First-principles data

1. Ba2PI (space group R-3m): r²SCAN+rVV10 volume 40 Å³ per atom
2. AuIn2 (C1) at In richness 0.7: VASP (PBEsol) share of {100} facets 13.6 %, mean work function 4.18 eV, spread of the work function 17 meV, mean surface stress 0.679 N/m
3. GaTeI (space group Pnnm): r²SCAN+rVV10 volume 35 Å³ per atom
4. MnP-type VAs (space group Pnma), non-spin-polarized: DFT (r2SCAN) formation energy -0.6 eV per atom
5. MgCuZn (space group Imma): DFT (r2SCAN) volume 15 Å³ per atom
6. LaPd (space group Pnma): DFT (r2SCAN) formation energy -0.8 eV per atom; vs lab value: LaPd (Cmcm): formation enthalpy -150 kJ/mol (298 K, high temperature calorimetry)
7. Y2ScO3Br3 (space group C2/m): DFT (r2SCAN) magnetic moment 0.0 μB per atom
8. KH2PO4 (space group Fdd2): DFT (r2SCAN) formation energy -2.0 eV per atom; vs lab value: KH2PO4 (I-42d): formation enthalpy -1568 kJ/mol (298.15 K, National Bureau of Standards evaluation)
9. ScNiB4 (space group Cmmm): DFT (r2SCAN) volume 9 Å³ per atom; vs lab value: ScNiB4 (Pbam): volume 8.84 Å³/atom (diffraction)
10. SnBr2F2 (space group P4/mmm): rev-vdW-DF2 formation energy -1.5 eV per atom
11. BiTeI (space group P3m1): r²SCAN+D4 density 6.57 g/cm³, energy above competing phases -31 meV/atom; vs lab value: density 6.91 g/cm³
12. NaHoCl4 (space group P2/c): r²SCAN+rVV10 (remark: 4f moments left out) magnetic moment 0.0 μB per atom
13. ZnMoO4 (space group P2/c): r²SCAN+rVV10 magnetic moment 0.0 μB per atom
14. CdI (space group P-3m1): r²SCAN+D4 formation energy -0.5 eV per atom
15. PbThSe3 (space group Pnma), H_i center: r²SCAN+rVV10, against HSE06's band edges defect's donor level, below the conduction-band bottom 1.07 eV, interstitial hydrogen's acceptor level above the valence-band top 0.88 eV, defect's deepest level, from the nearer band edge 0.88 eV
16. Ru2IrP2 (space group P-3m1): DFT (r2SCAN) formation energy -0.6 eV per atom
17. CsLiWO4 (space group Cc): DFT (r2SCAN) formation energy -2.4 eV per atom
18. TbNiHg (space group Cmcm), (010) surface: RPBE (remark: relaxed again to a volume 11% larger than its try's) adsorption energy of H by RPBE 0.16 eV, adsorption energy of CH3 by RPBE 1.27 eV, adsorption energy of H less that of CH3 by RPBE -1.11 eV
19. CuTaF6 (space group P312): r²SCAN, with faces that a learned potential relaxed and DFT didn't formation energy of a 5 nm particle, from slabs that a learned potential relaxed and DFT didn't -2.887 eV per atom
20. lithium-doped CuInSe2 with a dopant concentration of 10^18 cm⁻³, grown at 450 °C with anion and copper shares of 1 and 0.75 respectively: our DFT code (r²SCAN) acceptor level 0.0386 eV
21. NaHf4IrBi2 (110) (space group I4/mcm): DFT (r2SCAN) work function 2.8 eV
22. NiPtSb2 (space group P-3m1): DFT (r2SCAN) formation energy -0.4 eV per atom
23. Sn2TeO7 (space group P2_12_12): hybrid DFT (HSE06) calculated least direct gap 2.64 eV
24. NaTl2CoCl6 (space group Fm-3m): r²SCAN+rVV10 density 4.95 g/cm³, energy above competing phases 40 meV/atom, cohesive energy 3.16 eV/atom
25. crystal of MoTe2 with tantalum doping of 10^16.1 per cm³, thermally annealed at 600 °C following 600 °C growth at anion share 1 under hydrogen at 10^−4 bar: our DFT code (r²SCAN) log10 of the holes per cm³ 16.10, log10 of the solubility per cm³ 20.12, supersaturation -0.900 eV
26. Pb2Bi2Te5 (space group P-3m1): DFT (r2SCAN) magnetic moment 0.0 μB per atom
27. TlCl (space group Pm-3m): hybrid DFT (HSE06) calculated least direct gap 2.73 eV; vs lab value: smallest direct gap 3.41 eV (CsCl structure, 4.2 K, X6+ to X6-)
28. L12 Cu3Au (space group Pm-3m): DFT (PBE) volume 14 Å³ per atom; vs lab value: volume 13.08 Å³/atom (diffraction)
29. Hf2RePd (111) (space group Fm-3m): r²SCAN+rVV10 work function 3.8 eV
30. NiSi2 (111) (space group Fm-3m), non-spin-polarized: r²SCAN+rVV10 work function 4.7 eV; vs lab value: NiSi2 (Fm-3m): work function 5.03 eV
31. beryllium-doped BAs with a dopant concentration of 10^19.25 cm⁻³, grown at 900 °C and anion share 1: VASP (PBEsol with hybrid band edges) log10 of the holes per cm³ 19.25, acceptor level 0.0474 eV, supersaturation 0.0137 eV
32. CdAs2H6I2 (space group C2/m): r²SCAN+rVV10 formation energy -0.1 eV per atom